Simulation summary

crystal  space group  system  method  remark  result  observed
MgSbF5  P21/c  (001) face  r2SCAN+rVV10  -  E_surf 0.57 J/m^2  -
CuLaS2  P21/c  -  DFT-HSE06  -  theoretical direct band gap 2.19 eV; bandgap calculated with spin–orbit coupling (SOC) 2.19 eV  -
Ni5MnO4(BO3)2  Pnma  -  r2SCAN+U  -  ΔHf -1.79 eV atom⁻¹  -
RuFeNd  Imma  (001) face  r2SCAN+rVV10  -  workfunction 3.21 eV  -
Al2Y7Te2  Imm2  (001) face  DFT-r2SCAN  -  E_surf 0.85 J/m^2  -
Rh2As  Pnma  -  DFT-r2SCAN  -  density 10.83 g/cm^3; formation energy with respect to competing phases 109 meV atom⁻¹; E_coh per atom 5.00 eV atom⁻¹; Fermi-level density of states 0.67 per eV per atom  -
Y2Ba9Si6O24  R-3  -  an estimate of Ce³⁺'s light (r2SCAN+U ΔSCF and a learned potential's force constants, scaled to measurement)  -  estimated Ce³⁺ 5d→4f emission energy 3.01 eV  -
Cd2GaBi5  Cm  (20-1) surface  DFT-PBEsol  perhaps lowered by a distortion  E_surf 0.35 J/m^2  -
Zn2Mg6Ba  P4/mmm  (112) face  DFT-r2SCAN  on (112), next to Ba and Mg  dissociation barrier of adsorbed H2 (r2SCAN) 0.43 eV; kinetic barrier to dissociative adsorption of H2 gas with the r2SCAN meta-GGA 0.37 eV; ETS(H2 dissociation, r²SCAN) 0.37 eV  -
monoclinic LiVO3  C2/c  -  QSGW  -  theoretical band gap 6.54 eV  band gap = 3.1 eV (powder, 295 K, diffuse reflectance)
Zn4RbAs3  P4/mmm  (103) face  DFT-r2SCAN  -  E_surf 0.35 J/m^2  -
TaGeSi  P3212  -  DFT-r2SCAN  -  bulk modulus K 179 GPa  -
BiS2  C2/m  -  HSE06+D3  -  net magnetization 0.00 Bohr magnetons per atom  -
Ag4TeO5  C2/c  -  DFT-r2SCAN  -  ion-clamped dielectric constant (r²SCAN) 6.72  -
Y3Cu7Si4  C2/m  (20-1) surface  DFT-r2SCAN  -  Ead of F using r²SCAN -3.08 eV  -
Tc3Sc2Si4  P21/c  -  PBEsol, harmonic  -  lowest non-acoustic phonon frequency at Γ using the PBEsol functional (negative values denote imaginary modes) 17 1/cm; GGA-PBEsol frequency of the top Gamma-point phonon excluding the LO shift 452 1/cm; min ωph(q) over cell-doubling q (PBEsol, < 0 if imaginary) -44 1/cm; PBEsol frequency of the most unstable phonon mode (negative, or 0 if no mode is unstable) -44 1/cm; maximum phonon frequency (PBEsol) 452 1/cm  -
TeSe5  C2  -  HSE06 with spin-orbit coupling  -  offset of the lowest direct bandgap above the fundamental bandgap (HSE06 hybrid functional with spin–orbit interaction) 0.06 eV; HSE06 energy gap without minus with spin-orbit interaction 0.07 eV  -
RuY11F36  P1  -  DFT-r2SCAN  -  bulk modulus K 133 GPa  -
Ba3P6O6N8  P-3  -  r2SCAN+rVV10  -  modulus of elasticity in shear 61 GPa; E-modulus 153 GPa  -
Mo4Ta3  I4/mmm  (107) face  DFT-r2SCAN  -  E_surf 2.97 J/m^2  -
Fe2DySiC  Cmcm  (110) face  DFT-r2SCAN  -  E_surf 2.22 J/m^2  -
Sn2MnSr2O8  C2/m  (110) face  r2SCAN+rVV10  -  E_surf 1.23 J/m^2  -
tetragonal InAgS2  -  gap: HSE06, wavelength: 589, thickness: 500  r2SCAN with independent particles and HSE06's gap, at long wavelengths  -  long-wavelength refractive index (IPA) 2.47; static birefringence Δn (IPA) 0.024  refractive index = 2.5 (chalcopyrite)
TiLa8Sr2Si5O26  P1  -  DFT-r2SCAN  -  modulus of elasticity in shear 53 GPa; E-modulus 139 GPa  -